DFT results

1. RbI (space group P6₃/mmc): GGA-PBEsol volume 48.6 Å³ per atom [experiment: RbI (Fm-3m): volume 49.47 Å³/atom (diffraction)]
2. CrSi₂ (space group Fddd), +2% (001) biaxial strain: rev-vdW-DF2 (remark: without LO-TO splitting) highest zone-center phonon frequency 493 cm⁻¹ [experiment: unstrained CrSi2 (P6422): highest zone-centre phonon 456 cm⁻¹ (single crystal, 295 K, circularly polarised Raman)]
3. Ni5Pb (space group R32): GGA-PBEsol net magnetic moment 0.09 μB per atom
4. ordered GeS₀.₆Te₀.₄ (space group C2/m): r²SCAN (remark: doubtful: the gap is so narrow that the bands may be inverted) mean electron effective mass 0.17 electron masses
5. VAgGa₂ (space group P4/mmm): HISS+SOC density of states within about 0.2 eV of the Fermi level 0.276 states/eV per atom
6. KNa₂Sb (space group Fm-3m): GW (G0W0@PBE) calculated band gap 1.67 eV [experiment: band gap 1.0 eV (cubic, p-type photocathode)]
7. Mg₂Sc₂Ir₄B (space group I4/mmm): PET-OMat-S (machine-learned potential) formation energy -0.67 eV per atom
8. ordered Sn₀.₁₂₅Ge₀.₁₂₅Si₀.₇₅ (space group Pm), [100], [001] shear strain component = +0.75%: GFN1-xTB (tight binding) lowest optical phonon at the zone centre (negative if imaginary) 39.88 cm⁻¹
9. BaTlO₆I (space group P312): WC mean electron effective mass 0.45 electron masses
10. Al₄SnSiTe₂ (space group I-4): GGA-PBEsol (remark: doubtful) static dielectric constant 14.7
11. Be₅Co (space group F-43m): HSE calculated band gap 0.00 eV
12. HfSn₂S₆ (space group R-3): r2SCAN+D3(BJ) calculated smallest direct gap 1.352 eV
13. SrPdZn₂In (space group Imm2): GGA-PBEsol lowest optical phonon at the zone centre (negative if imaginary) 76.35 cm⁻¹, electron-phonon coupling constant λ 0.531, electrons' mean free path at 300 K 6.513 nm
14. B₅N₄Sb (space group I-4): r²SCAN formation energy -0.10 eV per atom
15. ZnScTlSSe₃ (space group P1): SevenNet-l3i5 (machine-learned potential) volume 28.5 Å³ per atom
16. CaSnSe2 (space group R-3m): r²SCAN calculated smallest direct gap 1.265 eV